At the optB86b-vdW+U level, H2NiO2 (C2/m, no. 12) shows a net magnetic moment of 0.00 μB/atom.
According to SCAN, InCoNi (P6_3/mmc, no. 194) (at p = 16 GPa) (remark: doubtful) has a net magnetic moment of 0.51 μB/atom.
According to r²SCAN, Cr2SeO4F2 (C2/c) has a net magnetic moment of 0.00 μB/atom.
According to GGA-PBE, Bi2Mn2Ba (I4/mmm, no. 139) (biaxially strained by +3.6% in the (100) plane, cell otherwise fixed) has a net magnetic moment of 0.00 μB/atom.
According to GGA-PBEsol, AuNiMn2Sb2 (R3m, no. 160) (at p = 2 GPa) has a net magnetic moment of 1.47 μB/atom.
According to r²SCAN, CrZrHfN3 (I4mm, no. 107) has a net magnetic moment of 0.48 μB/atom.
At the GGA-PBE level, NiCuCl4 (Cmmm, no. 65) shows a net magnetic moment of 0.17 μB/atom.
According to revTPSS, TiCoMoAl (F-43m) (on the lattice of TiWMoAl) has a net magnetic moment of 0.83 μB/atom.
As measured, Co (β, Fm-3m) has a saturation moment per atom of 1.751 μB. At the GGA-PBE level, Co (Fm-3m, no. 225) (ferromagnetic order) shows a net magnetic moment of 1.63 μB/atom.
Experimentally, unstrained GdH3O3 (P63/m) has a saturation moment per atom of 0.9986 μB (powder, in a saturating field, 2 K, SQUID magnetisation). At the GGA-PBE level, GdH3O3 (P6_3/m, no. 176) (biaxially strained by +0.5% in the (0001) plane) shows a net magnetic moment of 1.00 μB/atom.
According to GGA-PBEsol, VHfCu2O4 (P4/mmm, no. 123) (at p = 8 GPa) has a net magnetic moment of 0.28 μB/atom.
According to LDA, PtCo4Fe5 (P4/mmm, no. 123) has a net magnetic moment of 2.04 μB/atom.
According to r²SCAN, Ag3CrO3 (P42/mnm) has a net magnetic moment of 0.40 μB/atom.
According to r²SCAN, FeCsS2 (Immm, no. 71) (+0.5% uniaxial strain parallel to [010]) has a net magnetic moment of 0.00 μB/atom.
At the r²SCAN level, V2Cs2O3F2 (C2/m, no. 12) shows a net magnetic moment of 0.00 μB/atom.
According to revPBE, Co3RhFe4 (P4/mmm, no. 123) (at p = 9 GPa) has a net magnetic moment of 2.16 μB/atom.